HSE06 gives Mn3ZnC [Pm-3m] (+2.4% biaxial strain in the (110) plane) a V/N of 14 Å³/atom.

HSE06 gives Y2SbSe [R-3m, no. 166] a V/N of 27 Å³/atom.

PET-OMat-S (machine-learned potential) predicts that GaAuZr [P63mc, no. 186] has a V/N of 19 Å³/atom.

PET-OMat-S (machine-learned potential) gives Sn3Cu2Sc3 [P-62m, no. 189] a V/N of 20 Å³/atom.

rVV10 gives CuGaAl [I4mm] a V/N of 15 Å³/atom.

LDA gives ditantalum pentoxide [Cmmm, no. 65] a V/N of 13 Å³/atom. Experimentally, Ta2O5 (Pmmm) has a volume of 12.73 Å³/atom (diffraction).

PET-OMat-S (machine-learned potential) gives AuNiRuV [Pmmm, no. 47] a V/N of 14 Å³/atom.

PET-OMat-S (machine-learned potential) gives AgZn3InS5 [P1] (at 1 GPa) a V/N of 22 Å³/atom.

HSE06 gives BaB2ZrO6 [R-3, no. 148] a V/N of 13 Å³/atom. Measurements on BaB2ZrO6 (R3c) find a volume of 13.07 Å³/atom (diffraction).

HSE06 predicts that Sn2AuInCu2 [P-4m2, no. 115] has a V/N of 20 Å³/atom.

r2SCAN predicts that lead hafnium oxide [P21/m, no. 11] has a V/N of 15 Å³/atom. When PbHfO3 (Pbam) is measured, the volume is 14.10 Å³/atom (100 K, diffraction).

mBEEF gives Cu2MgSiS4 [I-42m, no. 121] a V/N of 19 Å³/atom. When Cu2MgSiS4 (Pmn21) is measured, the volume is 18.83 Å³/atom (293 K, diffraction).

MS-B86bl predicts that Ga2Mg [Fd-3m, no. 227] has a V/N of 19 Å³/atom. Experiment gives Ga2Mg (P63/mmc) a volume of 19.01 Å³/atom (diffraction).

HSE06 gives indium monoarsenide [Cmc21, no. 36] a V/N of 28 Å³/atom. In the lab, InAs (F-43m) shows a volume of 27.79 Å³/atom (diffraction).

r2SCAN predicts that Ru3Nb5 [P4/mmm, no. 123] has a V/N of 16 Å³/atom.

SevenNet-l3i5 (machine-learned potential) gives SrRh2B2N [I4/mmm] (at 2.5 GPa) a V/N of 13 Å³/atom.